According to HSE06, ordered TaGe0.25Sn0.75 [Cm, No. 8] has an E_f of 0.2 eV/atom. At the r2SCAN level, In4PtAgCa2 [Amm2, No. 38] shows an E_f of -0.6 eV/atom. According to PET-OMAD-S+D3(BJ) (machine-learned potential), ordered Cd0.6Hg0.4S [R3m, No. 160] has an E_f of -0.5 eV/atom. At the r2SCAN level, RbK4AuSb2 [R-3m] shows an E_f of -0.6 eV/atom. At the PET-OMat-S (machine-learned potential) level, MoWTaAg [Pm, No. 6] shows an E_f of 0.3 eV/atom. According to SCAN, ordered Sn0.375Ge0.625 [Pmm2, No. 25] (remark: doubtful: it includes the strain energy of another functional's geometry) has an E_f of 0.1 eV/atom. According to RPA@r2SCAN, Ti2N (dititanium nitride) [P-3m1, No. 164] has an E_f of -1.3 eV/atom. Experimentally, Ti2N (P42/mnm) has a formation enthalpy of -397.4 kJ/mol (handbook value quoted as experimental). According to r2SCAN, Pd7In [Fm-3m] has an E_f of -0.3 eV/atom. According to r2SCAN, Ti4V4C3N [I4mm] has an E_f of -0.9 eV/atom. At the PET-OMat-S (machine-learned potential) level, GaLaSiN [P4/nmm, No. 129] shows an E_f of -0.7 eV/atom. According to HSE06, tetragonal zircon bismuth orthovanadate [I41/amd, No. 141] has an E_f of -2.0 eV/atom. At the PBEsol level, Nb3WSi3Ge [Pm, No. 6] shows an E_f of -0.3 eV/atom.